DFT results

crystal  symmetry  system  theory  remark  result  measured
paraelectric lithium niobate  -  (11-20)-plane biaxial strain: +1%  DFT-PBE  -  ΔE vs. the undeformed cell 1.995 meV per atom; average in-plane stress (tensile positive) 3.040 GPa  -
hexagonal lanthanum oxide  P-3m1, no. 164  (0001)-plane biaxial strain: +3%  DFT-r2SCAN  -  volume 16.8 Å³ per atom  unstrained La2O3 (Ia-3): volume = 18.62 Å³/atom (diffraction)
NiZnSe₂  R-3m, no. 166  (0001)-plane biaxial strain: -0.8%  DFT-PBE  -  ε_zz (z normal to the (0001) plane) 0.813 %  -
Pb₃Si  R3m, no. 160  -  DFT-r2SCAN  -  volume 35.9 Å³ per atom  -
CaAuAs  P6₃/mmc, no. 194  -  SevenNet-0 (machine-learned potential)  -  polycrystalline shear modulus in the Voigt-Reuss-Hill approximation 12.62 GPa; Hill-averaged Young's modulus 35.27 GPa; elastic modulus C11 105.2 GPa; elastic modulus C12 87.39 GPa; elastic modulus C13 34.66 GPa; elastic modulus C33 54.74 GPa  -
KSc₃VP₄  P-43m, no. 215  (001)-plane biaxial strain: +1.2%  DFT-PBEsol  -  calculated electronic band gap 0.00 eV  -
NbSiC2  R3m  +1.5% uniaxial strain along [1-100], other dimensions held  DFT-PBE  -  calculated electronic band gap 0.00 eV  -
ZrO2  P42/nmc  -  PET-OMat-S+D3(BJ) (machine-learned potential)  without LO-TO splitting  top zone-centre optical mode 635 cm^-1  highest zone-centre phonon = 648 cm⁻¹ (tetragonal, powder, Raman spectroscopy)